DFT results

EAM (force field) gives TiTa2Co9 [P4/mmm] (pressure: 10 GPa) a volume of 11.9 Å³/atom.
r²SCAN predicts that LiSrZrNbO6 [F-43m] has a volume of 13.3 Å³/atom.
MACE-MPA-0+D3(BJ) (machine-learned potential) gives ordered WS0.25Se1.75 [P3m1] (-1% uniaxial strain parallel to [11-20]) a volume of 20.2 Å³/atom.
CHGNet 0.3.0 (machine-learned potential) gives HfTa3 [Cmmm] a volume of 19.3 Å³/atom.
PBEsol predicts that In3GaAl2N6 [P3m1] (-3% uniaxial strain along [0001]) has a volume of 12.9 Å³/atom.
SevenNet-l3i5 (machine-learned potential) predicts that VFe2Al [Fm-3m] (-1% isotropic strain within the (110) plane) has a volume of 11.5 Å³/atom.
Experiment gives unstrained SiC (F-43m) a volume of 10.35 Å³/atom (diffraction). r²SCAN gives 3C-SiC [F-43m] (+1% biaxial strain in the (111) plane) a volume of 10.6 Å³/atom.
PBEsol gives AlGaNAs [P3m1] a volume of 16.3 Å³/atom.
PET-OMat-S (machine-learned potential) gives Zr3NiSi4 [Pm] (at 7.5 GPa) a volume of 15.7 Å³/atom.
r²SCAN predicts that Mo3Ir [Pm-3n] (-0.75% isotropic strain within the (110) plane) has a volume of 15.3 Å³/atom.
When HfN (Fm-3m) is measured, the volume is 11.53 Å³/atom (diffraction). PET-OMat-S (machine-learned potential) gives B1 hafnium(III) nitride a volume of 11.6 Å³/atom.
SevenNet-0 (machine-learned potential) gives MnCuCoNi5 [Pmmm] a volume of 11.1 Å³/atom.